O6Pb2ScV (P4/mmm) by r2SCAN => formation energy per atom -2.3 eV/atom
FeTi2 (I4/mmm) by r2SCAN => formation energy per atom -0.1 eV/atom
Mo3Nb2Ta (I4/mmm) by HSE06 => formation energy per atom -0.2 eV/atom
ordered PbZnS1.5Te0.5 (Amm2) by HSE06 => formation energy per atom -0.5 eV/atom
GeO6TaY (P-31c) by HSE06 => formation energy per atom -2.8 eV/atom
ordered Mg0.25Hg0.25Zn0.5Te (Ama2) by r2SCAN => formation energy per atom -0.6 eV/atom
CoRh2Se2Te2 (Imma) by HSE06 (remark: doubtful: it includes the strain energy of another functional's geometry) => formation energy per atom -0.3 eV/atom
CoPt (Pnma) by r2SCAN => formation energy per atom -0.1 eV/atom [lab value: CoPt (P4/mmm): formation enthalpy -25 kJ/mol (thermochemical compilation)]
Al2GeMn3 (Cmmm) by LDA (remark: doubtful: it includes the strain energy of another functional's geometry) => formation energy per atom -0.2 eV/atom
AlRu3SnY (P-6m2) by HSE06 => formation energy per atom -0.3 eV/atom
ordered LaMg3Si0.5Ge0.5 (Amm2) by r2SCAN+SOC (remark: doubtful: it includes the strain energy of another functional's geometry) => formation energy per atom -0.4 eV/atom
Ga2Lu3RuZn3 (P-62m) by PET-OMat-S (machine-learned potential) => formation energy per atom -0.4 eV/atom